First-principles data

Crystal; Space group; Case; Theory; Remark; Result; observed
Ti2Ru6B; Fm-3m; -; PBEsol; -; D(E) averaged from about 0.4 eV below to about 0.4 eV above EF 1.097 states/eV per atom; -
GeSiC3; Cm; P substituting for C (site 6 of 6), 1 in 18; rSCAN; -; D(E) averaged from about 0.4 eV below to about 0.4 eV above EF 0.126 states/eV per atom; -
orthorhombic PdAu2Ag5; Pbam; Au_Pd^{0} center, 32-atom host supercell; WC; -; D(E) averaged from about 0.4 eV below to about 0.4 eV above EF 0.291 states/eV per atom; -
YAgSi; Pnma; (010) surface, 8.3 Å film; WC; -; work function Φ 3.90 eV; -
trigonal RbLiPdF6; P312; -; r2SCAN; -; atomic volume 16.2 Å^3/atom; -
hexagonal YPtPdIn; P63mc; Ti_Y center, 1 out of 8; r2SCAN; -; "lattice constant a 4.543 angstrom; lattice parameter c 8.882 angstrom; mean distance between the dopant and its 8 nearest neighbours 2.898 angstrom; ΔV/V (per-atom volumes) -1.647 %"; -
trigonal VSnS2Se2; P-3m1; Sb_Sn center, 1 out of 4; r²SCAN+D3(BJ); -; "lattice constant a 3.559 angstrom; lattice parameter c 11.97 angstrom; mean distance between the dopant and its 6 nearest neighbours 2.580 angstrom; ΔV/V (per-atom volumes) 0.379 %"; -
InVO4-I; -; -; LDA; -; "computed maximum gap around the Fermi energy 2.987 eV; computed HOMO-LUMO energy gap ΔEHL 2.987 eV"; -
stannite-type Cu2ZnGeS4; -; P_Zn center, 1 out of 4; LDA; -; computed HOMO-LUMO energy gap ΔEHL 0.000 eV; -
Rh3Al; P4/mbm; neutral Rh vacancy (13-fold site), 32-atom cell, Al-rich; r²SCAN+SOC; doubtful: it includes the strain energy of another functional's geometry; energy of formation 1.34 eV; -
LiFeHfTiO6; R3; -; MS2; -; net magnetic moment μ 0.50 Bohr magnetons per atom; -
tetragonal Ag2CuAl (110) surface; P4mm; 6.4 Å thick; HSE06; -; D(E) averaged from about 0.2 eV below to about 0.2 eV above EF 0.321 states/eV per atom; -
cubic VCoGe; F-43m; -; PBEsol; -; linear birefringence (e-ray index minus o-ray index) 0.000; -
Ti3Ta2NbRu6; P4mm; neutral Nb-on-Ti antisite (site 1 of 3), 24-atom cell, from the pure elements; AM05; doubtful: it includes the strain energy of another functional's geometry; energy of formation 1.29 eV; -
WIrRh3Ni3; P-4m2; -; HSE06; doubtful; atomic volume 13.1 Å^3/atom; -
trigonal CoCuIn3; P3m1; Sn_In center (next to 3 Co and 3 Cu), 1 out of 18; SG4; -; substitutional energy -0.22 eV; -
tetragonal LaRuIn5; P4/mmm; -; optB88-vdW; -; D(E) averaged from about 0.4 eV below to about 0.4 eV above EF 0.424 states/eV per atom; -
tetragonal VCr2Mn3 (110) surface; P4/mmm; 9.9 Å thick; r2SCAN; -; surface energy 3.22 J/m^2; -
orthorhombic Cu2GeS3; Cmc21; In_Ge center, 1 out of 6; r2SCAN; -; "computed maximum gap around the Fermi energy 0.587 eV; computed HOMO-LUMO energy gap ΔEHL 0.000 eV"; undoped Cu2GeS3 (Cc): band gap 1.59 eV (exciton photoluminescence)
hexagonal LaNiGe (11-20) surface; P63/mmc; 6.2 Å thick; r²SCAN+rVV10; -; D(E) averaged from about 0.2 eV below to about 0.2 eV above EF 1.097 states/eV per atom; -
tetragonal VRh2Ga; P4/mmm; Ga_Rh^{0} center, 32 atoms per supercell, pure elements as reference; AM05; doubtful: it includes the strain energy of another functional's geometry; energy of formation 1.02 eV; -
orthorhombic In5Ga2P5As2; Imm2; Sb_As center (next to 4 In), 1 out of 4; PET-OMAD-S+D3(BJ) (machine-learned potential); -; substitutional energy 0.55 eV; -
tetragonal Fe2ZnAl; I4/mmm; Va_Fe^{0} center, 36-atom host supercell; PBEsol; -; "D(E) averaged from about 0.4 eV below to about 0.4 eV above EF 0.727 states/eV per atom; spin polarisation in the vicinity of the Fermi level -53.84 %; total spin magnetic moment of the cell 34.18 μB; largest local magnetic moment (spin contribution) 2.222 μB"; -
As2Te3; -; Cl_Te center (3-fold site) in a sheet, 8.33% Cl substitution; HSE06; doubtful; work function Φ 4.47 eV; -
monoclinic Ti3W5; C2/m; Ti_W^{0} center (next to 2 Ti and 6 W), supercell size: 24 atoms, chemical potential limit: Ti-rich; r2SCAN; -; energy of formation 0.12 eV; -
tetragonal BaSr2Zn; P4mm; -; SCAN+rVV10; doubtful: it includes the strain energy of another functional's geometry; formation energy -0.10 eV per atom; -
Nb3Si2; P4/mbm; Pb substituting for Si, 1 in 12; r2SCAN; -; D(E) averaged from about 0.4 eV below to about 0.4 eV above EF 0.539 states/eV per atom; -
hexagonal UCoSn; P-62m; -; r2SCAN; doubtful; "D(E) averaged from about 0.2 eV below to about 0.2 eV above EF 0.718 states/eV per atom; spin polarisation in the vicinity of the Fermi level 68.63 %; largest local magnetic moment (spin contribution) 2.283 μB"; -
tetragonal TiCoAl; I4mm; Va_Al^{0} center, 27 atoms per supercell, pure elements as reference; r²SCAN+rVV10; -; energy of formation 3.07 eV; -
tetragonal IrCo14Pt; P4/mmm; Va_Co^{0} center (site 2 of 5), 32-atom host supercell; PBEsol; -; "avg. 1NN radial relaxation around the defect (+ outward, − inward) -0.025 angstrom; max. displacement of host atoms 0.039 angstrom"; -
monoclinic Sn3S4Se2; C2/m; -; LDA; -; wavenumber of the lowest-lying optical phonon at the Brillouin zone centre (negative if imaginary) 58.27 cm⁻¹; -
monoclinic LuSeO3F (010) surface; P21/m; 13.8 Å thick; r²SCAN+D4; doubtful: it includes the strain energy of another functional's geometry; surface energy 0.59 J/m^2; -